Simulation summary

DFT (r2SCAN) gives V2NbTa5C8 in P2/m, #10 a formation energy per atom of -0.7 eV per atom.
DFT (PBEsol) predicts that alpha-iron has an electronic density of states near the Fermi level (within about 0.2 eV) of 0.941 states/eV per atom, a Fermi-surface average of vF of 4.130 10⁵ m/s, a spin polarization near EF of 45.97 %, a GH of 105.5 GPa, a Hill-averaged Young's modulus of 272.9 GPa and an elastic constant C11 of 320.0 GPa. In the lab, it shows a shear modulus of 83 GPa (bcc), a Young's modulus of 211.9 GPa (single crystal, resonant ultrasound at room temperature) and a C11 of 231.4 GPa (α, single crystal).
HSE06@PBE predicts that GeZrO4 in P-4m2, #115 has a calculated bandgap energy of 2.3 eV.
revPBE predicts that manganese ditelluride (MnTe2) in Pa-3, #205 (+3% biaxial strain parallel to (110)) has a net spin moment of 1.1 μB/atom.
DFT (r2SCAN) predicts that Al5Nb in P6322, #182 has a mean atomic volume of 16 Å³/atom.
DFT (r2SCAN) predicts that M'-lutetium tantalate in P2/c, #13 (uniaxial [010] strain of +2%) has a directional harmonic mean hole mass ⟨1/mh*⟩⁻¹ of 2.572 m0.
DFT (PBEsol) predicts that nickel trialuminide (NiAl3) in R-3m, #166 has a cell parameter a of 2.816 angstrom, a c-axis length of 24.81 angstrom, a crystal density of 4.082 g cm⁻³, an average nearest-neighbor distance ⟨dNN⟩ of 2.536 angstrom, a d_min(Al–first shell) of 2.443 angstrom and a longest Al–X distance (X = first-shell neighbor) of 2.827 angstrom. Experimentally, NiAl3 (Pnma) has a density of 4 g/cm³.
SevenNet-l3i5 (machine-learned potential) predicts that Li2NbSbO6 in R-3 (on the lattice of Li2NbBiO6) (remark: without LO-TO splitting) has a highest optical phonon frequency at Γ of 759 cm⁻¹.
HSE06@PBE gives Ga4Se3S in P3m1, #156 (uniaxial [1-100] strain of +2%) a calculated bandgap energy of 1.4 eV.
LAK predicts that rock-salt lanthanum nitride has a mean atomic volume of 19 Å³/atom. When it is measured, the volume is 18.62 Å³/atom (diffraction).
PBE+D3 predicts that GaIn5As2P4 in P1, #1 (uniaxial [010] strain of -3%) has a calculated bandgap energy of 0.4 eV.
DFT (PBEsol) predicts that MgCd2SeTe2 in Cm (+3% uniaxial strain along [010], other dimensions held) has a lowest zone-center optical phonon frequency (negative if imaginary) of 41.42 cm⁻¹.
DFT (PBE) gives beta-quartz silica (5 GPa) an average electron effective mass of 0.52 m0. Experimentally, SiO2 (amorphous) has an electron mass of 0.5 m_e (film, tunnelling effective mass, thermally grown thin oxide, Fowler-Nordheim tunnelling).
PET-OMAD-S (machine-learned potential) gives InBN2 in P-4m2, #115 a lowest zone-center optical phonon frequency (negative if imaginary) of 252.2 cm⁻¹.
DFT (PBE) gives PbZnCo4 in P-6m2, #187 an electronic density of states near the Fermi level (within about 0.2 eV) of 1.581 states/eV per atom, a spin polarization near EF of -67.68 % and a largest local spin magnetic moment μ_spin of 1.665 Bohr magnetons.
PBE+U predicts that V2GdLaO6 in P4/mmm, #123 (remark: not the ground state) has a largest local spin magnetic moment μ_spin of 6.899 Bohr magnetons.